Simulation summary

r²SCAN+rVV10 gives LiAuCl2 [Ibam] a V/N of 21.7 Å^3/atom.
PBEsol gives B2 NiAl [Pm-3m] (compare: mixture) a PBEsol equilibrium volume of 11.72 Å^3/atom and a PBEsol formation energy of -0.671 eV per atom. Experiment gives it a volume of 11.96 Å³/atom (diffraction) and a formation enthalpy of -120 kJ/mol (B2).
HSE06 gives NaF [R3m] a computed band gap E_g of 8.15 eV. Experiment gives NaF (Fm-3m) a band gap of 11.5 eV.
r2SCAN predicts that CaLa2Cu2O6 [I4/mmm] has a maximum on-site magnetic moment of 0.47 μB, a J_s of 0.00 T and an energy gain of the FM state over the most stable alternative spin configuration of -43 meV per magnetic atom.